Simulation summary

PBE gives NiAs-type PdSb a volume of 21 Å³ per atom. When it is measured, the volume is 20.10 Å³/atom (diffraction).